In the lab, LiBO2 (P21/c) shows an optical gap of 7.56 eV (vacuum-UV transmission cutoff). When monoclinic lithium metaborate is calculated with optB86b-vdW, the calculated energy band gap is 5.71 eV.
Experiment gives N3PZn2 (Cmc21) a band gap of 3.8 eV (powder, 295 K, diffuse reflectance). When wurtzite-derived N$_{3}$PZn$_{2}$ is calculated with HSE, the calculated energy band gap is 4.15 eV.
When GeLi$_{2}$Zn (F$\bar{4}$3m) (on the r2SCAN structure) is calculated with r2SCAN's gap plus its shift to 300 K, by r2SCAN's harmonic phonons, and in part a learned potential's expansion of a structure that it relaxed and DFT didn't, the calculated energy band gap is 0.18 eV.
As measured, CdSnAs2 (I-42d) has a band gap of 0.26 eV (chalcopyrite). When chalcopyrite cadmium tin diarsenide (I$\bar{4}$2d) is calculated with r2SCAN, corrected for spin-orbit coupling, the calculated energy band gap is 0.00 eV.